{"compound": "Co7Mg4Ge", "space_group": "Amm2, no. 38", "method": "r2SCAN", "calculated band-gap energy [eV]": 0.00}
{"compound": "half-Heusler ScNiSb", "space_group": "F-43m", "method": "evGW0", "calculated band-gap energy [eV]": 0.81, "expt.": "band gap = 0.38 eV (Arrhenius fit of resistivity)"}
{"compound": "pyrite-type CdS2", "method": "G0W0 with spin-orbit coupling", "calculated band-gap energy [eV]": 2.42}
{"compound": "Cs2RbGaO3", "space_group": "C2/m", "method": "r2SCAN", "calculated band-gap energy [eV]": 3.30}
{"compound": "Ta14S29", "space_group": "P1, no. 1", "method": "r2SCAN+rVV10", "calculated band-gap energy [eV]": 0.00}
{"compound": "Hf3N4", "space_group": "R-3m", "method": "HSE06", "calculated band-gap energy [eV]": 2.42, "expt.": "Hf3N4 (cubic (c-Hf3N4), I-43d): band gap = 1.8 eV"}
{"compound": "BaGeB2O6", "space_group": "I4/m, no. 87", "method": "HSE06", "calculated band-gap energy [eV]": 6.11}
{"compound": "ScCuSrBaO3Se", "space_group": "P4/nmm, no. 129", "method": "HSE06+D3", "calculated band-gap energy [eV]": 2.95}
{"compound": "W10Ti3C13", "space_group": "P-6, no. 174", "method": "r2SCAN", "calculated band-gap energy [eV]": 0.00}
{"compound": "ZnInGaSnAs2P2", "space_group": "P1", "method": "DD-RSH-CAM with spin-orbit coupling", "calculated band-gap energy [eV]": 1.32}
{"compound": "MoNaO3F", "space_group": "P21/m, no. 11", "method": "DD-r2SCANH with spin-orbit coupling", "calculated band-gap energy [eV]": 6.33}
{"compound": "KPd11Ag24", "space_group": "Cm", "method": "r2SCAN", "calculated band-gap energy [eV]": 0.00}
{"compound": "Hg3CdIn3Ga3Sn4P14", "space_group": "C2", "method": "DD-r2SCANH with spin-orbit coupling", "calculated band-gap energy [eV]": 1.17}
{"compound": "Ir15Pt2Ag15S32", "space_group": "P2/m, no. 10", "method": "r2SCAN", "calculated band-gap energy [eV]": 0.51}
{"compound": "Li4ZnWO6", "space_group": "C2/m", "method": "HSE06", "calculated band-gap energy [eV]": 4.02}
{"compound": "Ca3TeSe2", "space_group": "P-3m1, no. 164", "method": "HSE06", "calculated band-gap energy [eV]": 2.29}
{"compound": "wurtzite ZnTe", "space_group": "P63mc", "method": "G0W0 with spin-orbit coupling", "calculated band-gap energy [eV]": 2.28, "expt.": "ZnTe (P63mc): band gap = 2.3 eV (nanostructure, micro-photoluminescence of single nanowires at room temperature)"}
{"compound": "ZnGeMoO6", "space_group": "Pbcn, no. 60", "method": "HSE06", "calculated band-gap energy [eV]": 3.37}
{"compound": "PtMg", "space_group": "P63/mmc, no. 194", "method": "r2SCAN", "calculated band-gap energy [eV]": 0.00}
{"compound": "Pa4Lu3LaO16", "space_group": "P-4m2, no. 115", "method": "HSE06", "calculated band-gap energy [eV]": 4.38}
{"compound": "CuAlS2 (copper aluminum disulfide)", "space_group": "P3m1, no. 156", "method": "HSE06", "calculated band-gap energy [eV]": 2.27, "expt.": "CuAlS2 (chalcopyrite, I-42d): band gap = 3.5 eV (298 K)"}
{"compound": "Ti2ScCuS6", "space_group": "Cm, no. 8", "method": "r2SCAN", "calculated band-gap energy [eV]": 0.56}
{"compound": "MgSc2O4", "space_group": "R3m", "method": "HSE06", "calculated band-gap energy [eV]": 5.91}
{"compound": "Be2GeO4", "space_group": "R-3, no. 148", "system": "start: r²SCAN", "method": "GW (G0W0@r2SCAN)", "calculated band-gap energy [eV]": 7.58}
{"compound": "pyrochlore lutetium titanate", "method": "HSE06", "calculated band-gap energy [eV]": 4.43}
{"compound": "AlCaGeN3", "space_group": "P21, no. 4", "method": "r2SCAN", "calculated band-gap energy [eV]": 3.83}
{"compound": "Os2Ru3FeMg2Si8", "space_group": "P-1, no. 2", "method": "r2SCAN+rVV10", "calculated band-gap energy [eV]": 0.28}
{"compound": "TiSr2GeO6", "space_group": "Fm-3m, no. 225", "method": "HSEsol", "calculated band-gap energy [eV]": 4.51}
{"compound": "Y2LiSbO6", "space_group": "R3, no. 146", "method": "HSE06", "calculated band-gap energy [eV]": 5.69}
{"compound": "InZn3HgLiS6", "space_group": "Pm, no. 6", "method": "HSE06", "calculated band-gap energy [eV]": 2.48}
{"compound": "HgCd2F6", "space_group": "P-6", "method": "r2SCAN+rVV10", "calculated band-gap energy [eV]": 2.60}
{"compound": "BaZrN2", "space_group": "P4/nmm", "method": "HSE06", "calculated band-gap energy [eV]": 2.07, "expt.": "band gap = 1.97 eV (polycrystal, optical absorption edge)"}